Calculations on LaBiTeO₆ (P2₁2₁2₁, no. 19) with r²SCAN yield a mean atomic volume of 15 A^3/atom.
Calculations on Ca₃Hg₃Sb₄ (I4̄3d, no. 220) (temperature: 300, bands: hse06, doping: 19) with Boltzmann transport at a constant relaxation time (r2SCAN's bands fitted to HSE06's, with spin-orbit coupling) yield a Seebeck coefficient at 300 K and a hole concentration of 10¹⁹ cm⁻³ in the constant relaxation time approximation of 322 μV K⁻¹, a m*_cond (10¹⁹ holes/cm³, 300 K) of 0.54 m_e, a p-type complexity factor Nv*K* at 300 K and p = 10¹⁹ cm⁻³ of 3.4, a p-type PF_max (300 K, τ = 10 fs) of 9.2 μW/(cm K²), a (S²σ)_max for hole doping along the highest-PF axis (CRTA, τ = 10 fs, T = 300 K) of 9.2 μW/(cm K²) and a p-type power factor anisotropy at 300 K (best-axis peak over worst-axis value at the same doping) of 1.0.
Calculations on a (1 0 7)-oriented Ba₃Ag₄Ga₄ surface (Immm, no. 71) with r²SCAN yield a specific surface energy of 0.6 J/m².
With HSE06, we obtain for Cu₂AuVSe₄ (P4̄2c, no. 112) a theoretical band gap Eg of 1.4 eV.
Calculations on ScPt₃B (P4mm, no. 99) with r²SCAN yield a mass density of 14.18 g cm⁻³, a cohesive energy of 6.35 eV/atom and a N(EF) of 0.215 per eV per atom.
Calculations on Sc₄HfN₅ (I4/m, no. 87) with r²SCAN yield a mean atomic volume of 11 A^3/atom.
Calculations on HgRu₂O₆ (P3̄1m, no. 162) (temperature: 300) with Boltzmann equation in PET-MAD, on a structure that the potential relaxed and DFT didn't yield a coherence fraction κC/κL at 300 K (MLIP, BTE) of 7.26 %, a four-phonon scattering fraction for heat-carrying phonons at 300 K (BTE, MLIP) of 9.2 %, a cutoff MFP giving half of the total lattice thermal conductivity at 300 K by the BTE with a machine-learned force field of 8.5 nm, an a-axis lattice thermal conductivity at 300 K (BTE, machine-learned potential) of 4.62 W/m·K, a bb component of the lattice thermal conductivity tensor at 300 K (BTE with MLIP force constants) of 4.62 W/m·K and a κph ∥ c (300 K, BTE, ML potential) of 2.11 W/m·K.
Calculations on MgTe₂ (Pbca, no. 61) with r2SCAN+rVV10 yield a mass density of 5.24 g cm⁻³, an energy relative to the most stable decomposition products of 24 meV atom⁻¹ and a cohesive energy of 2.97 eV/atom.
With r²SCAN, we obtain for a (101̄1)-oriented La₁₄Ti₁₂O₄₅ surface (P312, no. 149) a specific surface energy of 1.1 J/m².
Calculations on the (10-14) surface of NdGd3Ge4O14 (R-3m) with r²SCAN yield a specific surface energy of 1.3 J/m².
With r2SCAN, intrinsic part, bands filled at 300 K, we obtain for TiTa₁₀Nb₃C₇ (P3, no. 143) a spin-Hall conductivity (SHC) at the r²SCAN level of -1215 ħ/e S/cm and a collinear spin Hall conductivity from r2SCAN with spins parallel to the spin current of 93 ħ/e S/cm.
With r²SCAN, we obtain for CuBe₃GaO₅ (P3m1, no. 156) an electronic contribution to the dielectric constant of 4.26, a frequency of the lowest Γ-point optical mode of 44 cm^-1, a maximum zone-center phonon frequency with LO-TO splitting of 1077 cm^-1 and an average frequency of the IR-active modes of 518 cm^-1.
With r²SCAN, we obtain for ZnRh₂Se₄ (Fd3̄m, no. 227) (temperature: 600, carriers: electrons, doping: 19) an AMSET input high-frequency relative permittivity of 14.4.
Calculations on YN (P6₃/mmc, no. 194) with r²SCAN yield a mass density of 5.71 g cm⁻³ and a cohesive energy of 6.05 eV/atom. In experiments on YN (Fm-3m), the density is 5.89 g/cm³ (X-ray density) and the cohesive energy is 1197 kJ/mol (heats of formation).
With rev-vdW-DF2, we obtain for BeCN2 (Cc) a net magnetic moment μ of 0.0 Bohr magnetons per atom.
With HSE06, we obtain for Ra₂ZrSi₂O₈ (P3̄, no. 147) a theoretical Eg (direct) of 5.74 eV and a theoretical E_gap with SO coupling of 5.52 eV.
With r2SCAN with the gap of HSE06, with independent particles, we obtain for TlGa₄Al₃I₁₆ (P1, no. 1) (gap: HSE06, wavelength: 190, period: 100, width: 30, height: 150) an index of refraction of the film at 190 nm of 2.03 and an imaginary refractive index k of the film at 190 nm of 1.18.
With Boltzmann equation in PET-MAD, on a structure that the potential relaxed and DFT didn't, we obtain for Ga₂Al₄O₉ (C2/m, no. 12) (temperature: 300) a Tr(κL)/3 at 300 K (BTE, ML interatomic potential) of 14.85 W/m·K, a directionally averaged lattice thermal conductivity κL of the isotopically pure crystal at 300 K from the phonon BTE with an ML potential of 14.95 W/m·K, a mode-averaged relative phonon linewidth ⟨Γ/ω⟩ (MLFF + BTE, 300 K) of 1.14 %, a coherence fraction κC/κL at 300 K (MLIP, BTE) of 5.61 %, a four-phonon scattering fraction for heat-carrying phonons at 300 K (BTE, MLIP) of 4.5 % and a cutoff MFP giving half of the total lattice thermal conductivity at 300 K by the BTE with a machine-learned force field of 69.4 nm.
Calculations on Pd₃Pb₂S₂ (Pmmn, no. 59) with r²SCAN yield a modulus of rigidity (G) of 18 GPa and an elastic modulus of 50 GPa.
Calculations on Ag (P63/mmc) with a learned potential, harmonic, on a structure that the potential relaxed and DFT didn't yield a lowest Γ-point optical phonon frequency from a machine-learned potential (negative if imaginary) of 72 cm^-1, a MLIP highest zone-center phonon frequency without the non-analytical correction of 177 cm^-1, a phonon ω_min over cell-doubling q (ML potential, < 0 if imaginary) of 52 cm^-1, an imaginary soft-mode frequency from an ML potential (most negative value, 0 if none) of 0 cm^-1, an upper limit of the phonon spectrum predicted by an ML potential of 177 cm^-1 and a first moment of the normalised phonon DOS from a machine-learned potential of 115 cm^-1.
With r²SCAN, we obtain for In₆MoO₁₂ (R3, no. 146) a mass density of 6.63 g cm⁻³, an energy relative to the most stable decomposition products of 101 meV atom⁻¹ and a cohesive energy of 4.66 eV/atom.
Calculations on a (0 2 1)-oriented Cs₄SnO₄ surface (C2/c, no. 15) with r²SCAN yield an ionization potential of 3.0 eV.
With Boltzmann equation in PET-MAD, on a structure that the potential relaxed and DFT didn't, we obtain for MgZn₂O₃ (I4̄m2, no. 119) (temperature: 300) a coherence fraction κC/κL at 300 K (MLIP, BTE) of 0.57 %, a four-phonon scattering fraction for heat-carrying phonons at 300 K (BTE, MLIP) of 7.1 %, a cutoff MFP giving half of the total lattice thermal conductivity at 300 K by the BTE with a machine-learned force field of 129.8 nm, an a-axis lattice thermal conductivity at 300 K (BTE, machine-learned potential) of 40.06 W/m·K, a bb component of the lattice thermal conductivity tensor at 300 K (BTE with MLIP force constants) of 40.06 W/m·K and a κph ∥ c (300 K, BTE, ML potential) of 27.39 W/m·K.
With r²SCAN, we obtain for HfTiO₄ (P2₁, no. 4) a compression modulus of 191 GPa. In the lab, HfTiO4 (columbite-type (alpha-PbO2), disordered cations, Pbcn) shows a bulk modulus of 147 GPa (ceramic, 300 K, high-pressure x-ray diffraction).